Computed values

As measured, PdSe2 (layered pentagonal, Pbca) has a band gap of 0.5 eV (optical transmission and reflection). According to HISS, 1T-palladium diselenide (space group P-3m1) has a computed band-gap energy of 0.00 eV.
At the HSE06+D3 level, Sn2GeS2Se4 (space group C2/m) shows a computed band-gap energy of 1.15 eV.
In experiments on AgInS2 (Pna21), the band gap is 1.96 eV (orthorhombic, single crystal). According to HSEsol, orthorhombic silver indium disulfide has a computed band-gap energy of 1.56 eV.
According to GGA-PBEsol, the CrNi4 (110) surface (space group I4/m) (3.9 Å film) has a computed band-gap energy of 0.00 eV.
According to HSE, the Ti3WAl2C2 (11-20) surface (space group P3m1) (6.0 Å film) has a computed band-gap energy of 0.00 eV.
According to MS1, the VMoTaO6 (101) surface (space group P-42_1m) (8.3 Å film) has a computed band-gap energy of 0.28 eV.
According to HSE, the W2IrRh (110) surface (space group P4/mmm) (3.9 Å film) has a computed band-gap energy of 0.00 eV.
At the DD-r²SCANH level, Cs4Pb2Cl4IBr3 (space group Amm2) (remark: doubtful: differences from other cells or methods may come from unequal k-meshes, smearings or other settings) shows a computed band-gap energy of 4.50 eV.